Compound  Symmetry  System  Functional  Remark  Result  experiment
NaBiS2  I41/amd  +3% biaxial strain in the (001) plane, other dimensions held  HSE06@PBE  -  theoretical smallest direct gap 1.417 eV  NaBiS2 (alloy, Fm-3m): band gap 1.4 eV (nanostructure, optical absorption)
antiperovskite Ca3SnO  Pm-3m  +2.25% shear strain between [001] and [110]  r2SCAN+rVV10  -  energy relative to the unstrained cell 1.949 meV/atom; shear stress 1.246 GPa  -
BaCaZr2O6  Amm2  -  GGA-PBEsol  -  theoretical band gap 3.37 eV  -
YScN2  Cm  -  GGA-PBEsol  -  volume 12.8 Å³/atom  -
Ti4Nb2CN5  P-3m1  -  PW91  -  theoretical band gap 0.00 eV  -
orthorhombic CdZnSSe  Pmm2, #25  at 1 GPa  GGA-PBEsol  -  hole mass (harmonic mean over directions) 0.240 m_e  -
cubic perovskite BiAlO3  Pm-3m, #221  at 2 GPa  PBEsol+D3(BJ)  -  volume 10.3 Å³/atom  -
cubic Ir3Si  Pm-3m, #221  -  GGA-PBE  -  density 17.86 g/cm³; mean distance to the nearest neighbour 2.709 Å; lattice constant a 3.831 Å; mean distance from the Ir site to its 12 nearest neighbours 2.709 Å  Ir3Si (SeTl type, I4/mcm): density 18.52 g/cm³
orthorhombic AlAg  Cmmm, #65  in the unit cell of IrAg  r2SCAN+rVV10  -  density of states within about 0.2 eV of the Fermi level 0.283 states/eV per atom; mean Fermi velocity 10.93 10⁵ m/s  -
cubic Pb2HfRuO6  Fm-3m, #225  +2.25% uniaxial strain parallel to [110]  GGA-PBEsol  -  magnetic moment 0.20 μB/atom  -
delta-CsPbI3  Pnma, #62  -  WC  -  formation energy -1.20 eV/atom  formation enthalpy -538.9 kJ/mol (solution calorimetry in DMSO)
monoclinic Li4Nb3Mn3Te2O16  Cm, #8  -  HSE  not the ground state  theoretical band gap 1.72 eV  -
monoclinic Cd5PbS6  Cm, #8  in the unit cell of Cd5HgS6  r²SCAN  -  hole mass (harmonic mean over directions) 1.416 m_e  -
marcasite-type RuP2  -  [100] axis strained by +3%, remaining dimensions unchanged  HSE06@PBE  -  theoretical band gap 0.83 eV  unstrained RuP2 (Pnnm): optical gap 0.8 eV (298 K)
monoclinic Hf4AgCu  C2/m, #12  -  GGA-PBEsol  -  density of states within about 0.2 eV of the Fermi level 0.485 states/eV per atom  -
trigonal Mo2SSe2Te  P3m1, #156  +6.75% [11-20]/[0001] shear strain  PBE+D3(BJ)  -  lowest optical phonon at the zone centre (negative if imaginary) 22.44 cm⁻¹  -
layered perovskite Sr2TiO4  -  at 10 GPa  HSE  -  theoretical smallest direct gap 3.667 eV  -
hexagonal ScV2N2Br  P-6m2, #187  -  r2SCAN+rVV10  -  theoretical band gap 0.00 eV  -
monoclinic Ge2ZrTiO8  P2, #3  +1.5% equibiaxial strain in (001)  MACE-MPA-0+D3(BJ) (machine-learned potential)  -  energy relative to the unstrained cell 4.235 meV/atom; mean in-plane stress, positive in tension 3.804 GPa  -
orthorhombic VNbO4  Cmmm, #65  -  GGA-PBE  -  volume 11.2 Å³/atom  -
orthorhombic FeNiB2  Amm2, #38  +1% uniaxial strain parallel to [010]  vdW-DF-C09  -  magnetic moment 0.23 μB/atom  -
monoclinic Zr2TiPdSi4  Pm, #6  -1.2% equibiaxial strain in (010)  r²SCAN  -  theoretical band gap 0.00 eV  -
tetragonal Mn5Co4Ni  P4/mmm, #123  -  GGA-PBEsol  -  volume 11.3 Å³/atom  -
tetragonal Fe3Co3Cd2C2  P4mm, #99  -  GGA-PBEsol  -  density of states within about 0.2 eV of the Fermi level 0.848 states/eV per atom; spin polarisation near the Fermi level -61.55 %; largest spin moment on one atom 1.567 μB  -